{"formula": "ZnPbO2", "sg": "P4mm", "xc": "rev-vdW-DF2", "formation energy [eV per atom]": -1.19}
{"formula": "rhombohedral LuAP", "sg": "#167", "xc": "r2SCAN", "lowest optical phonon at the zone centre (negative if imaginary) [cm⁻¹]": -73.57}
{"formula": "indium phosphide", "case": "sheared by +3.6% between the [110] and [001] axes", "lab value": "unstrained InP (zinc blende, F-43m): highest zone-centre phonon 305 cm⁻¹ (single crystal, 300 K, Raman scattering)", "xc": "revPBE", "remark": "without LO-TO splitting", "highest zone-center phonon [cm⁻¹]": 282}
{"formula": "orthorhombic tungsten molybdenum vanadium sulfide (WMo2VS8)", "sg": "#25", "case": "-2.25% (100) biaxial strain, out-of-plane dimension fixed", "xc": "PBE", "density of states within about 0.4 eV of the Fermi level [states/eV per atom]": 0.243}
{"formula": "zinc blende Si0.5Ge0.5", "xc": "LDA", "volume [Å³ per atom]": 21.1}
{"formula": "ordered In0.5Ga0.5S0.5Se0.5", "case": "2D form", "xc": "PBEsol", "remark": "doubtful", "electron affinity [eV]": 4.45}
{"formula": "monoclinic ordered CdTe0.5Se0.5", "sg": "#8", "case": "ε_[010] = -3%, uniaxial", "xc": "r2SCAN", "electron effective mass [electron masses]": 0.09}
{"formula": "tetragonal barium titanium hafnium oxide (BaTi2HfO6)", "sg": "#123", "xc": "LAK", "density of states within about 0.2 eV of the Fermi level [states/eV per atom]": 0.438, "spin polarisation near the Fermi level [%]": 31.59, "largest spin moment on one atom [μB]": 0.441}
{"formula": "Ba2BiTaO6", "sg": "Pmm2", "xc": "r2SCAN", "remark": "doubtful: it includes the strain energy of another functional's geometry", "formation energy [eV per atom]": -2.68}
{"formula": "PtGe", "sg": "P213", "lab value": "PtGe (Pnma): volume 16.14 Å³/atom (diffraction)", "xc": "PBEsol", "volume [Å³ per atom]": 16.1}
{"formula": "CsCl-type LaHg", "sg": "Pm-3m", "xc": "PET-OMAD-S (machine-learned potential)", "formation energy [eV per atom]": -0.66}
{"formula": "trigonal barium cadmium phosphide (BaCd2P2)", "sg": "#164", "xc": "PBE", "bulk modulus [GPa]": 51}
{"formula": "hcp copper", "xc": "LDA", "density of states within about 0.2 eV of the Fermi level [states/eV per atom]": 0.313, "mean Fermi velocity [10⁵ m/s]": 10.15}
{"formula": "Pd", "sg": "Fm-3m", "lab value": "bulk modulus 189 GPa (fcc, 293 K, adiabatic)", "xc": "PBE", "bulk modulus [GPa]": 168}
{"formula": "orthorhombic ordered ZnSe0.75Te0.25", "sg": "#25", "xc": "PBEsol", "volume [Å³ per atom]": 23.7}
{"formula": "PtSeTe", "sg": "P3m1", "case": "+1.2% uniaxial strain along [11-20]", "xc": "PBEsol", "mean transverse strain [%]": -0.461}